{"formula": "BaNbO3", "sg": "P63/mmc, hexagonal", "xc": "DFT-r2SCAN", "cell volume per atom [A^3/atom]": 14.2, "lab value": "BaNbO3 (Pm-3m): volume 13.18 Å³/atom (diffraction)"}
{"formula": "Sr3YScO6", "sg": "R-3c", "xc": "DFT-r2SCAN", "cell volume per atom [A^3/atom]": 14.9}
{"formula": "Cu2BeSiSe2S2", "sg": "Pc, monoclinic", "xc": "DFT-HSE06", "cell volume per atom [A^3/atom]": 18.3}
{"formula": "ordered Hg0.125Cd0.875Te", "sg": "F-43m, cubic", "xc": "HSE06+D3", "cell volume per atom [A^3/atom]": 33.5}
{"formula": "Bi8As8O23", "sg": "P1, triclinic", "xc": "r2SCAN+rVV10", "cell volume per atom [A^3/atom]": 15.2}
{"formula": "Cd2AlTaO6", "sg": "R3, rhombohedral", "xc": "DFT-r2SCAN", "cell volume per atom [A^3/atom]": 11.8}
{"formula": "Sr7Y5Os4O24", "sg": "P1, triclinic", "xc": "DFT-r2SCAN", "cell volume per atom [A^3/atom]": 13.6}
{"formula": "Ga3AlO6", "sg": "P21/m", "xc": "DFT-HSE06", "cell volume per atom [A^3/atom]": 10.2}